DFT results

AlH3 (Pnnm)
functional: DFT-HSE06
computed largest energy gap near the Fermi level: 4.347 eV
computed HOMO-LUMO energy gap ΔE_HL: 4.347 eV
measured: AlH3 (R-3c): optical gap 3.72 eV (powder, UV-vis diffuse reflectance absorption edge)

CuAl3 (C2/m), (010) surface, 7.0 Å film
functional: DFT-PBE
remark: doubtful: it includes the strain energy of another functional's geometry
surface energy σ: 1.1 J m⁻²

ZrO2 (C2/m), neutral V_O (site 2 of 4), 36-atom supercell, O-rich conditions
functional: MACE-MPA-0 (machine-learned potential)
E_f: 5.6 eV

InGaS3 (R32)
functional: PET-MAD-S 1.6 (machine-learned potential)
remark: without LO-TO splitting
ω_max(Γ): 361 1/cm

Si (001) (C2/m), 11.1-Å-thick slab passivated with hydrogen
functional: DFT-PBE
computed minimum direct energy gap: 1.315 eV
measured: bulk Si (phase not stated): smallest direct gap 3.4 eV (4.2 K, at Γ point)

Ti4Si3Ge (P2/m), with -1% equibiaxial strain parallel to (001) in the ordered crystal's frame
functional: RPBE
average DOS within approximately ±0.4 eV of the Fermi level: 0.592 states/eV per atom

Fe, (110) thin film, t ≈ 8 Å, outermost Fe atoms replaced with Ru
functional: DFT-PBE
net magnetic moment μ: 1.4 μB per atom

CdZnTe2 (P-4m2), neutral V_Cd, 32 atoms per supercell
functional: DFT-PBEsol
mean outward relaxation of the nearest neighbours around the defect: -0.290 Å
largest displacement magnitude among host-lattice atoms: 0.297 Å

Sr2HfTiO6 (I4/m)
functional: DFT-PBEsol
highest zone-center phonon frequency of the computed cell: 822.4 1/cm

antifluorite Mg2Ge (Fm-3m), (111) surface, 11.1 Å film
functional: DFT-PBE
mean NN distance: 2.740 Å
film thickness (nucleus to nucleus): 8.889 Å
minimum interatomic distance: 2.702 Å

Hg4Te3Se (P-43m), neutral Se-on-Te antisite, 32-atom cell, from the pure elements
functional: DFT-PBEsol
E_f: -0.1 eV

eta-MgZn2 (P63/mmc), Cd_Mg, substituted fraction x = 1/12
functional: PET-OMAD-S (machine-learned potential)
substitution energy E_sub: 0.3 eV

MgCdSSe (11-20) (P3m1), slab thickness = 6.3 Å
functional: DFT-PBEsol
mean NN distance: 2.453 Å
film thickness (nucleus to nucleus): 4.514 Å
minimum interatomic distance: 2.373 Å

BiSbSeTe2 (P2/m), 2D sheet, 2 monolayers
functional: DFT-HSE06
IP: 5.1 eV

rutile TiO2 (P42/mnm), N substituting for O, under -1.2% of biaxial strain in the (001) plane, 1 in 16
functional: DFT-r2SCAN
total spin moment m_s of the cell: 1 Bohr magnetons
maximum site-projected spin moment: 0.539 Bohr magnetons

Li5Cl3Br2 (11-20) (R-3m), slab thickness = 3.6 Å
functional: DFT-PBE
electron affinity: 1.9 eV

zinc blende CdTe (110), slab thickness = 4.6 Å
functional: PBEsol+D3
IP: 5.4 eV
measured: ionisation energy 5.78 eV ((110) face, photothreshold)

ZrSi2 (001) (Fddd), slab thickness = 11.2 Å
functional: DFT-r2SCAN
work function: 3.3 eV
measured: ZrSi2 (Cmcm): work function 3.95 eV

Sr2Al3InS8 (Pm)
functional: DFT-PBE
mean atomic volume: 25 Å^3/atom

TiPtSi2 (100) (Pmn21), slab thickness = 7.1 Å
functional: DFT (LDA)
remark: doubtful: it includes the strain energy of another functional's geometry
surface energy σ: 1.7 J m⁻²

CaAgNiP2 (100) (I-4m2), slab thickness = 4.0 Å
functional: DFT-PBEsol
surface energy σ: 0.9 J m⁻²

In3GaTe2Se2 (Cm), 2D sheet, 2 monolayers
functional: PET-OMat-S+D3(BJ) (machine-learned potential)
cleavage energy: 0.3 J m⁻²

ferruccite (NaBF4) (Cmcm), (001)-oriented surface, slab thickness = 10.4 Å
functional: PBE+D3(BJ)
IP: 9.2 eV

Sn2Si3C2Ge3 (P1)
functional: DFT-r2SCAN
average DOS within approximately ±0.4 eV of the Fermi level: 0.086 states/eV per atom

K4BePAs (R3m), neutral Be_P, 28 atoms per supercell
functional: DFT-PBE
mean outward relaxation of the nearest neighbours around the defect: 0.099 Å
largest displacement magnitude among host-lattice atoms: 0.110 Å

InGa5Se4S2 (Cm), 2D sheet, 1 layer thick
functional: PBE+D3(BJ)
cleavage energy: 0.3 J m⁻²

Ge4SnSiN8 (R3m)
functional: DFT-PBE
elastic stiffness coefficient c33: 457.2 GPa
elastic stiffness coefficient c44: 140.5 GPa
highest zone-center phonon frequency of the computed cell: 800.4 1/cm
mixing energy relative to Ge2SiN4 and Ge2SnN4 in the R3m structure: 54.83 meV per atom

scheelite ZrGeO4 (001), slab thickness = 5.3 Å
functional: HSE06@PBE
computed minimum direct energy gap: 5.700 eV

MoN (110) (I4/mmm), slab thickness = 4.0 Å
functional: DFT-PBE
surface energy σ: 1.4 J m⁻²

ZrCoNiSi2 (I-4m2), Hf_Zr, substituted fraction x = 1/5
functional: DFT-PBEsol
lattice constant a: 3.706 Å
lattice parameter c: 9.658 Å
⟨d⟩ from the doped site to its 16 NNs: 2.951 Å
change in average atomic volume: -0.296 %

wurtzite InN (11-20) (P63mc), slab thickness = 3.6 Å
functional: DFT-PBE
computed band-gap energy: 1.1 eV
measured: bulk InN (wurtzite, P63mc): band gap 0.69 eV (0 K)

ZnCdGeSiO6 (R3)
functional: MACE-MPA-0 (machine-learned potential)
elastic Debye temperature θ_D: 423.2 K